First-principles data

| formula | symmetry | theory | calculated band gap [eV] | measured |
|---|---|---|---|---|
| Cl₈Mn₃Na₂ | C2/m | DFT-r2SCAN | 3.66 | - |
| MgSiN2 | Pmc21 | r²SCANh | 4.71 | MgSiN2 (wurtzite-type superstructure, orthorhombic, Pna21): band gap 5.6 eV (powder, X-ray absorption and emission spectroscopy) |